Compound & Space group & System & Functional & Volume [Å³ per atom] & experiment \\
\hline
SrSnBr4 & P4/nmm, #129 & 2 GPa & optB88-vdW & 29 & - \\
CoNiGe4 & R-3m, #166 & +1% strain applied along the [0001] axis & PBEsol & 15 & - \\
Ga8Te3Se3S2 & Pm & - & LDA & 25 & - \\
Ti2NbN3 & Immm & +1.5% biaxial strain in the (001) plane & SevenNet-l3i5 (machine-learned potential) & 10 & - \\
SrCd2As2 & P-3m1, #164 & - & PBE & 27 & - \\
Hg3S2Se & Imm2, #44 & - & Stillinger-Weber (force field) & 26 & - \\
Ga2SbAs & P3m1, #156 & - & PET-OMat-S (machine-learned potential) & 27 & - \\
AlN & P63/mmc & started as NiAs type & TPSS & 9 & AlN (P63mc): volume 10.43 Å³/atom (diffraction) \\
BaSrRu2O6 & Amm2, #38 & +0.8% strain applied along the [100] axis & SevenNet-l3i5 (machine-learned potential) & 13 & - \\
LiPb2O6I & Fm-3m, #225 & biaxial ε∥ = -3%, (111) plane & PET-MAD-S 1.6 (machine-learned potential) & 12 & - \\
α-silver(II) fluoride & - & biaxial ε∥ = +3%, (001) plane & optB88-vdW & 14 & unstrained AgF2 (Pbca): volume 13.80 Å³/atom (diffraction) \\
w-boron nitride & P63mc, #186 & +1% strain applied along the [0001] axis & MACE-MPA-0 (machine-learned potential) & 6 & unstrained BN (F-43m): volume 5.91 Å³/atom (diffraction) \\
NbO2 & I41/a & -2.4% uniaxial strain along [001] & PBEsol & 11 & - \\
La2MnTi3O10 & I-4m2 & - & PBEsol & 12 & - \\
rock-salt YS & Fm-3m & - & PBEsol & 20 & volume 20.65 Å³/atom (diffraction) \\
hexagonal close-packed platinum & - & - & PBEsol & 15 & Pt (Fm-3m): volume 15.09 Å³/atom (diffraction) \\